Computed values

| formula | symmetry | system | functional | remark | result | measured |
|---|---|---|---|---|---|---|
| BaLiCuSi | R3m | on the lattice of BaPdCuSi | WC | - | calculated band gap 0.00 eV | - |
| hafnium niobium titanium nitride HfNbTi₂N₄ | I4/mmm, No. 139 | - | PET-OMAD-S (machine-learned potential) | without LO-TO splitting | top optical phonon 635 cm-1 | - |
| L12 Pt3Ga | Pm-3m | - | RPA@r2SCAN | - | energy of formation -0.48 eV/atom | formation enthalpy -165 kJ/mol (powder, direct synthesis calorimetry at 1373 K) |
| TiSiC₂ | Pmc2₁, No. 26 | - | MS2 | - | calculated smallest direct gap 0.824 eV | - |
| CrMo3Ru2 | R-3m | -2.4% biaxial strain in the (11-20) plane | vdW-DF2 | - | volume 15.6 Å³/atom | - |
| RhPtZnCd intermetallic | Pmmm, No. 47 | - | r2SCAN | - | density 12.95 g/cm³; mean distance to the nearest neighbour 2.705 Å; lattice constant a 3.274 Å; lattice constant b 4.308 Å; lattice constant c 4.326 Å; mean distance from the Cd site to its 12 nearest neighbours 2.824 Å | - |
| PdSe₂ (palladium diselenide) | Pbca, No. 61 | ε_[100] = +2%, uniaxial | rev-vdW-DF2 | - | volume 20.6 Å³/atom | unstrained PdSe2 (Pbca): volume 21.20 Å³/atom (diffraction) |
| AuIn | P4/nmm | - | HSEsol | - | calculated band gap 0.00 eV | AuIn (phase not stated): band gap 0 eV (a metal, no gap) |
| ScAg₂Ga₂ intermetallic | I4/mmm, No. 139 | - | HSE06 | - | volume 18.7 Å³/atom | - |
| GaAlIn₂As₂PSb | Pm, No. 6 | - | M06-SX | - | volume 26.1 Å³/atom | - |
| L12 MnPt₃ | - | biaxially strained by -1% in the (111) plane | r2SCAN | - | lattice constant a 3.894 Å; density 18.01 g/cm³; mean distance to the nearest neighbour 2.737 Å; shortest distance from Mn to its first shell of neighbours 2.737 Å; longest distance from Mn to its first shell of neighbours 2.770 Å; strain normal to the (111) plane 0.786 % | unstrained MnPt3 (cP4, Pm-3m): a = 3.9 Å |
| Y3PS2 | P-3m1 | - | LDA | - | density of states within about 0.2 eV of the Fermi level 0.381 states/eV per atom | - |